{"formula": "Li₂YSbTeSe₃", "sg": "Pm", "xc": "r2SCAN", "volume [Å³ per atom]": 24.9}
{"formula": "TiSn3S6Te2", "sg": "P3m1", "case": "-4.5% uniaxial strain along [11-20]", "xc": "optB88-vdW", "volume [Å³ per atom]": 24.7}
{"formula": "ordered ZnS₀.₅Se₀.₅", "sg": "P3m1", "case": "at 1 GPa", "xc": "PBEsol", "volume [Å³ per atom]": 20.5}
{"formula": "TiIrAl₅", "sg": "P4/mmm", "xc": "PET-OMat-S (machine-learned potential)", "volume [Å³ per atom]": 16.4}
{"formula": "ordered In₀.₂₅Al₀.₇₅P", "sg": "P3m1", "xc": "PBEsol", "volume [Å³ per atom]": 21.6}
{"formula": "Ba₃SnO", "sg": "Imma", "experiment": "Ba3SnO (Pm-3m): volume 32.34 Å³/atom (diffraction)", "xc": "HISS+SOC", "volume [Å³ per atom]": 32.4}
{"formula": "Y4AsP2Se", "sg": "P2/m", "case": "-0.75% biaxial strain in the (001) plane", "xc": "r2SCAN", "volume [Å³ per atom]": 23.3}
{"formula": "Rb₂CN₂", "sg": "C2/m", "xc": "r2SCAN", "volume [Å³ per atom]": 20.6}
{"formula": "CoAuSn₄", "sg": "P4/mmm", "xc": "r2SCAN", "volume [Å³ per atom]": 22.2}
{"formula": "Li2GaAlO4", "sg": "I-4", "xc": "r2SCAN", "volume [Å³ per atom]": 10.4}
{"formula": "HgAlSI", "sg": "P3m1", "xc": "PET-OMat-S+D3(BJ) (machine-learned potential)", "volume [Å³ per atom]": 29.1}
{"formula": "CaRu3B2", "sg": "P6/mmm", "xc": "PBEsol", "volume [Å³ per atom]": 12.9}
{"formula": "W₄GaC₂As", "sg": "P6̄m2", "xc": "PET-OMAD-S (machine-learned potential)", "volume [Å³ per atom]": 13.3}
{"formula": "Mo₆RuAl", "sg": "Pm3̄", "xc": "HSE12s", "volume [Å³ per atom]": 14.9}
{"formula": "CaMg2Sb2", "sg": "P-3m1", "case": "+3% biaxial strain in the (0001) plane", "experiment": "unstrained CaMg2Sb2 (P-3m1): volume 28.51 Å³/atom (diffraction)", "xc": "PET-OMat-S (machine-learned potential)", "volume [Å³ per atom]": 30.0}
{"formula": "InGa₄PBi₄", "sg": "R3m", "xc": "r2SCAN+SOC", "volume [Å³ per atom]": 31.1}